Simulation summary

Within DFT-r2SCAN, CaFeGaO4 (space group Cmcm) is found to have a max. atomic spin moment m_s of 3.830 μ_B.
Within r2SCAN+D3(BJ), platinum at the arsenic position in Sb2AsS2 (space group C2/m) (1/6 substitution) is found to have a length of lattice vector a of 10.95 Å, a length of lattice vector b of 3.940 Å, a length of lattice vector c of 12.18 Å, a mean dopant–neighbour distance over the 3 closest atoms of 2.592 Å and a relative variation of the volume per atom of -2.479 %.
The (100) surface of BaUTe4 (space group C2/m) (18.4 Å film) was studied in DFT-PBEsol, where its net spin moment equals 0.37 Bohr magnetons per atom.
The neutral silicon self-interstitial in CaLaAgSi3 (calcium lanthanum silver silicide) (space group Fmmm) (vs. pure elements, 24 atoms/cell) was studied in DFT-r2SCAN, where its formation energy E_f equals 2.20 eV.
USbTe (space group P4/nmm) was studied in DFT (LDA), where its density of states within about 0.4 eV of the Fermi energy equals 2.325 states/eV per atom, its spin polarisation near the Fermi level equals 84.00 % and its max. atomic spin moment m_s equals 2.319 μ_B. Experiment gives it an ordered moment of 1.93 μB (tetragonal P4/nmm, single crystal, for U, magnetization).
Within DFT-PBEsol, a neutral Se-on-As antisite in Sc6As2Te3Se (space group C2/m) (36-atom cell, from the pure elements) is found to have a formation energy E_f of -0.33 eV.
Within r2SCAN-L, titanium at the tungsten position in Ta2WN3 (tantalum tungsten nitride) (space group P3) (1/6 substitution) is found to have a density of states within about 0.4 eV of the Fermi energy of 0.330 states/eV per atom.
Oxygen at the phosphorus position in CaCu4P2 (calcium copper phosphide) (space group R-3m) (1/8 substitution) was studied in HSEsol, where its density of states within about 0.4 eV of the Fermi energy equals 0.146 states/eV per atom.
Neutral antisite cobalt on the iridium sublattice in intermetallic Sc2IrCo (space group Fm-3m) (periodic cell with 32 atoms) was studied in PBEsol+DMFT, where its largest paramagnetic-state d-shell local moment at long times equals 0.388 μ_B and its largest instantaneous d-shell magnetic moment equals 1.473 μ_B.
A neutral tellurium vacancy defect (site 3 of 3) in Pb7SeTe6 (space group I4/mmm) (vs. pure elements, 28 atoms/cell) was studied in DFT-r2SCAN, where its formation energy E_f equals 1.91 eV.
Within DFT-HSE06, ordered Cd0.6Hg0.4Se0.2Te0.8(100) surface (space group Imm2) (4.6-Å-thick slab) is found to have a ⟨d_NN⟩ of 2.712 Å, a geometric slab thickness excluding atomic radii of 3.027 Å and a minimum distance between any two atoms of 2.582 Å.
Cadmium at the indium position (5-fold site) in Ba2Au4In3Sb (barium gold indium antimonide) (space group C222) (1/9 substitution) was studied in DFT-PBEsol, where its density of states within about 0.4 eV of the Fermi energy equals 0.513 states/eV per atom.
Within DFT-r2SCAN, vanadium at the silicon position (site 4 of 4) in SiO2 (silica) (space group C2) (dopant: V, 12.5%) is found to have a total spin magnetic moment of the cell of 1 μ_B and a max. atomic spin moment m_s of 0.792 μ_B.
Within DFT-r2SCAN, Pb substituting for Bi in Sr5Ga5Bi (space group P-6m2) (1 in 4) is found to have a density of states within about 0.4 eV of the Fermi energy of 0.245 states/eV per atom.
intermetallic YCuPb(10-10) surface (space group P6_3mc) (7.9-Å-thick slab) was studied in r2SCAN+rVV10, where its work function equals 4.43 eV.
The (11-20) surface of PtPd2Ge4 (space group R-3m) (9.8 Å film) was studied in PET-MAD-S 1.6 (machine-learned potential), where its surface energy per unit area equals 1.02 J m-2.